DFT results

Compound, Space group, Case, measured, Theory, Remark, Calculated lowest direct bandgap [eV]
AsClHg3S4, No. 186, with r2SCAN cell and atomic positions, -, DD-RSH-CAM with spin-orbit coupling, -, 3.10
orthorhombic zinc germanium nitride, -, with r2SCAN cell and atomic positions, "band gap 3.4 eV (beta-NaFeO2-type orthorhombic, powder, UV-vis diffuse reflectance)", B3LYP, -, 3.64
CdI2-type zirconium diselenide, -, -, smallest direct gap 1.61 eV, rev-vdW-DF2, -, 1.01
ilmenite-type sodium bismuthate, -, with r2SCAN cell and atomic positions, -, PBE0, -, 3.44
MnAl2O4 spinel, Fd-3m, -, -, r²SCANh, -, 4.31
Ag2WO4, Pnn2, on the HSE06 structure, "optical gap 3.22 eV (at an unstated temperature, on a commercial sample)", DD-r²SCANH with spin-orbit coupling, -, 3.96
NiCO3, R-3c, -, -, HSE06+D3, D3 may have made this false, 5.43
chalcopyrite magnesium silicon phosphide, No. 122, with r2SCAN cell and atomic positions, "band gap 2.34 eV (chalcopyrite, UV-vis-NIR transmittance)", B3LYP, -, 2.64
claudetite I (arsenic trioxide), -, -, band gap 4.0 eV (monoclinic), HSEsol, -, 5.33
cubic rubidium hexaiodotellurate, -, based on the r²SCAN-rVV10 crystal structure, -, PBEsol-1/2, -, 2.29
α-V2O5, Pmmn, on the r2SCAN+rVV10 structure, "smallest direct gap 2.3 eV (powder, diffuse reflectance)", HSE06, -, 3.63
KCu3S2, C2/m, -, "band gap 1.46 eV (powder, UV-vis absorption)", HSEsol, -, 1.56
InKS2, No. 15, based on the r²SCAN-rVV10 crystal structure, -, evGW0, -, 4.13
linnaeite (tricobalt tetrasulfide), -, -, -, r²SCANh, -, 1.80
rock-salt yttrium nitride, No. 225, with r2SCAN cell and atomic positions, "smallest direct gap 1.45 eV (powder, optical absorption edge)", CAM-B3LYP, -, 4.41
layered perovskite distrontium ruthenate, No. 139, -, -, PBE0, -, 2.32